First-principles data

## tetragonal Bi2Ca2Sr2S (space group I4/mmm)
r2SCAN+rVV10 results
remark: without LO-TO splitting
top optical phonon: 403 cm-1

## monoclinic TaLaSr2O6 (space group P2_1/c)
r2SCAN results
remark: without LO-TO splitting
top optical phonon: 766 cm-1

## Zr3Cu4Si4 (space group Immm)
r2SCAN results
remark: without LO-TO splitting
top optical phonon: 394 cm-1

## AlGeTe (space group R-3m)
r2SCAN+rVV10 results
remark: without LO-TO splitting
top optical phonon: 405 cm-1

## tetragonal Au2Ti (space group I4/mmm)
r2SCAN results
remark: has imaginary modes; without LO-TO splitting
top optical phonon: 221 cm-1

## wolframite-type VInO4 (space group P2/c)
r2SCAN results
remark: without LO-TO splitting
top optical phonon: 827 cm-1
measured: VInO4 (Cmcm): highest zone-centre phonon 918 cm⁻¹ (Raman)

## PbTe2 (space group Pnnm)
r2SCAN+rVV10 results
remark: without LO-TO splitting
top optical phonon: 184 cm-1

## tetragonal TlRb3F6 (space group I4/mmm)
r2SCAN results
remark: has imaginary modes; without LO-TO splitting
top optical phonon: 493 cm-1

## antifluorite ReK2Cl6 (space group Fm-3m)
r2SCAN+rVV10 results
remark: has imaginary modes; without LO-TO splitting
top optical phonon: 359 cm-1
measured: highest zone-centre phonon 354.9 cm⁻¹ (cubic antifluorite (K2PtCl6 type), single crystal, 293 K, polarized Raman scattering)

## monoclinic NiCO4 (space group P2_1)
r2SCAN+U results
remark: without LO-TO splitting
top optical phonon: 1622 cm-1

## HfTiN2 (space group P4/mmm)
r2SCAN results
remark: without LO-TO splitting
top optical phonon: 563 cm-1

## orthorhombic SnAg2CaSe4 (space group I222)
r2SCAN+rVV10 results
remark: without LO-TO splitting
top optical phonon: 244 cm-1

## orthorhombic RuGd3O7 (space group Cmc2_1)
r2SCAN results
remark: without LO-TO splitting
top optical phonon: 785 cm-1

## β-YB3H12
r2SCAN results
remark: without LO-TO splitting
top optical phonon: 2444 cm-1

## triclinic SrMn2P2O8 (space group P-1)
r2SCAN+U results
remark: without LO-TO splitting
top optical phonon: 1180 cm-1

## Cd2As3I (space group C2/c)
r2SCAN+rVV10 results
remark: without LO-TO splitting
top optical phonon: 265 cm-1

## trigonal SnCa2Br6 (space group P-31m)
r2SCAN+rVV10 results
remark: without LO-TO splitting
top optical phonon: 212 cm-1

## orthorhombic CrZnMg14O16 (space group Pmmm)
r2SCAN+U results
remark: without LO-TO splitting
top optical phonon: 635 cm-1

## ZnSnSbAs (space group R3m)
r2SCAN+rVV10 results
remark: without LO-TO splitting
top optical phonon: 235 cm-1

## stannite SnCdCu2Se4 (space group I-42m)
r2SCAN results
remark: without LO-TO splitting
top optical phonon: 228 cm-1

## monoclinic UY2Sr3P6 (space group C2/m)
r2SCAN+rVV10 results
remark: without LO-TO splitting
top optical phonon: 314 cm-1

## cubic ordered Mg0.25Zn0.75S (space group P-43m)
r2SCAN results
remark: without LO-TO splitting
top optical phonon: 365 cm-1

## CuMg14CoO16 (space group Pmmm)
r2SCAN+U results
remark: has imaginary modes; without LO-TO splitting
top optical phonon: 632 cm-1

## monoclinic CuAg2F6 (space group P2_1/c)
r2SCAN results
remark: without LO-TO splitting
top optical phonon: 480 cm-1

## C36 HfZn2 (space group P63/mmc)
r2SCAN results
remark: without LO-TO splitting
top optical phonon: 273 cm-1

## alpha-BeH2 (space group Ibam)
r2SCAN results
remark: without LO-TO splitting
top optical phonon: 2061 cm-1

## cubic BaGe2S5 (space group Fd-3m)
r2SCAN+rVV10 results
remark: has imaginary modes; without LO-TO splitting
top optical phonon: 467 cm-1

## orthorhombic InMnYSe3 (space group Cmcm)
r2SCAN+rVV10 results
remark: has imaginary modes; without LO-TO splitting
top optical phonon: 258 cm-1

## delafossite AgCrO2 (space group R-3m)
r2SCAN+U results
remark: without LO-TO splitting
top optical phonon: 640 cm-1

## tetragonal La2BaSe4 (space group I-42d)
r2SCAN+rVV10 results
remark: without LO-TO splitting
top optical phonon: 174 cm-1

## monoclinic Ir3Ba4O10 (space group P2_1/c)
r2SCAN results
remark: without LO-TO splitting
top optical phonon: 661 cm-1

## monoclinic AuPdF4 (space group C2/c)
r2SCAN results
remark: has imaginary modes; without LO-TO splitting
top optical phonon: 522 cm-1